{"compound": "Mg2O4Si", "space_group": "P-3m1", "system": "-1.5% (10-10) biaxial strain", "method": "DFT-LDA", "calculated Eg (direct) [eV]": 4.668, "lab value": "unstrained Mg2O4Si (forsterite, Pnma): band gap = 8.8 eV"}
{"compound": "Ge2V3O8", "space_group": "P21/c", "method": "PBE+U", "E_form [eV atom⁻¹]": -2.27}
{"compound": "B5N2P3", "space_group": "Imm2", "system": "+3% (010) biaxial strain", "method": "GFN1-xTB (tight binding)", "cell volume per atom [Å^3/atom]": 9.8}
{"compound": "Ba2MnCrO6", "space_group": "P4/mmm", "method": "DFT (PBE)", "remark": "not the ground state", "DOS within ~0.2 eV of EF [states/eV per atom]": 0.460, "near-EF spin polarization [%]": 99.83, "largest local magnetic moment (spin contribution) [μB]": 2.949}
{"compound": "ClV", "space_group": "Fm-3m", "method": "PET-OMat-S (machine-learned potential)", "remark": "not the ground state", "E_form [eV atom⁻¹]": 0.04}
{"compound": "HPS3Sn", "system": "freestanding sheet", "method": "DFT-LDA", "ionization energy [eV]": 5.93}
{"compound": "HfZrO4", "space_group": "P-4m2", "method": "GW (G0W0@LDA)", "calculated Eg (direct) [eV]": 6.111}
{"compound": "LuYAl2O6", "space_group": "P4/mmm", "method": "DFT (PBEsol)", "E_form [eV atom⁻¹]": -3.21}
{"compound": "cubic PbZrO3", "space_group": "Pm-3m", "method": "RPBE", "lowest zone-centre optic mode frequency (negative when imaginary) [cm^-1]": -111.1}
{"compound": "Fe2OsPt", "space_group": "P4/mmm", "method": "DFT (PBE)", "net magnetization [μB per atom]": 0.00}
{"compound": "AlInO3", "space_group": "R3m", "system": "-3% (11-20) biaxial strain", "method": "MACE-MPA-0 (machine-learned potential)", "strain energy per atom [meV per atom]": 17.77, "mean in-plane stress (negative in compression) [GPa]": -8.367}
{"compound": "B2N3Sb", "space_group": "P3m1", "system": "at the lattice parameters of AlB2N3", "method": "DFT-LDA", "calculated bandgap energy [eV]": 0.00}
{"compound": "ordered Cd0.5Zn0.5S0.5Se0.5", "space_group": "P3m1", "system": "P = 2 GPa", "method": "DFT (r2SCAN)", "calculated Eg (direct) [eV]": 1.195, "lab value": "Cd0.5Zn0.5S0.5Se0.5 (wurtzite, P63mc): band gap = 2.45 eV (film, 300 K, optical transmission)"}
{"compound": "ordered Cd0.5Zn0.5Se", "space_group": "Pmn21", "method": "DFT (PBE)", "density ρ [g/cc]": 5.238, "nearest-neighbor distance averaged over all atoms [angstrom]": 2.533, "cell parameter a [angstrom]": 4.201, "cell length b [angstrom]": 7.369, "unit-cell parameter c [angstrom]": 6.877, "mean bond length between the Se site and its 4 nearest neighbours [angstrom]": 2.590}
{"compound": "SrSc2SnO6", "space_group": "R32", "method": "WC", "calculated bandgap energy [eV]": 1.29}
{"compound": "Li2TaNbO6", "space_group": "P4/m", "method": "HSE06@PBE", "calculated bandgap energy [eV]": 3.92}
{"compound": "ordered Cd0.25Zn0.75S0.75Te0.25", "space_group": "P3m1", "method": "GW (G0W0@PBEsol)", "calculated Eg (direct) [eV]": 0.866}
{"compound": "AlLaNb2O8", "space_group": "C2", "method": "MACE-MPA-0+D3(BJ) (machine-learned potential)", "Voigt–Reuss–Hill shear modulus [GPa]": 46.98, "E_VRH [GPa]": 120.9}
{"compound": "B5GaP6", "space_group": "Cm", "system": "+1.5% (001) biaxial strain", "method": "DFT (PBE)", "distance from P to its farthest first-shell neighbor [angstrom]": 2.261, "out-of-plane strain ε⊥ for the (001) orientation [%]": -0.241}
{"compound": "ordered Hf0.25Zr0.5Ti0.25O2", "space_group": "P2", "system": "shear strain of +0.75% between the [010] and [001] directions", "method": "DFT (PBEsol)", "remark": "doubtful", "harmonic mean of the directional hole effective masses [m_0]": 2.978}
{"compound": "BeCd4Te8Zn3", "space_group": "Pm", "system": "(100)-plane biaxial strain: +2%, cell clamped out of plane", "method": "PBE0@PBE", "calculated Eg (direct) [eV]": 2.508}
{"compound": "CsCeO2", "space_group": "P4/mmm", "system": "+1% uniaxial strain along [001]", "method": "DFT-LDA", "net magnetization [μB per atom]": 0.06}
{"compound": "S3Sc2", "space_group": "C2/m", "system": "[010] axis strained uniaxially by +1%", "method": "DFT (PBE)", "calculated Eg (direct) [eV]": 1.525, "lab value": "unstrained S3Sc2 (Fddd): band gap = 2.8 eV"}
{"compound": "AlGa4InN6", "space_group": "Cm", "method": "DFT (PBEsol)", "minimum first-shell coordination distance d_min of Ga [angstrom]": 1.921, "distance from Ga to its farthest first-shell neighbor [angstrom]": 2.003}
{"compound": "α-AlLiO2", "space_group": "R-3m", "system": "-0.5% (11-20) biaxial strain", "method": "DFT-LDA", "strain energy per atom [meV per atom]": 0.596, "mean in-plane stress (negative in compression) [GPa]": -1.920}
{"compound": "Cs3La3Si2Br4", "space_group": "Cc", "method": "PBE+D3(BJ)", "harmonic mean of the directional hole effective masses [m_0]": 1.953}
{"compound": "scheelite CaO4W", "system": "-1% (001) biaxial strain", "method": "DFT (PBE)", "harmonic mean of the directional hole effective masses [m_0]": 2.207, "strain energy per atom [meV per atom]": 1.538, "mean in-plane stress (negative in compression) [GPa]": -1.592}
{"compound": "RuCoAl2", "space_group": "P4/mmm", "method": "SevenNet-l3i5 (machine-learned potential)", "lowest zone-centre optic mode frequency (negative when imaginary) [cm^-1]": 136.1}
{"compound": "CeRu2Si2", "space_group": "I4/mmm", "method": "DFT (PBEsol)", "cell volume per atom [Å^3/atom]": 16.6, "lab value": "volume = 17.15 Å³/atom (diffraction)"}
{"compound": "Ag", "space_group": "C2/m", "system": "-2.4% biaxial strain in the (001) plane", "method": "DFT (PBE)", "cell volume per atom [Å^3/atom]": 17.5, "lab value": "unstrained Ag (Fm-3m): volume = 17.06 Å³/atom (diffraction)"}
{"compound": "MoN2Ti", "space_group": "P-3m1", "system": "(0001)-plane biaxial strain: +1.5%, cell clamped out of plane", "method": "DFT (r2SCAN)", "average band velocity magnitude at EF [10⁵ m/s]": 3.373, "strain energy per atom [meV per atom]": 9.154, "mean in-plane stress (negative in compression) [GPa]": 10.14}
{"compound": "TeZn", "space_group": "P6422", "method": "DFT (PBE)", "bulk elastic modulus [GPa]": 48, "lab value": "TeZn (zincblende, F-43m): bulk modulus = 51 GPa"}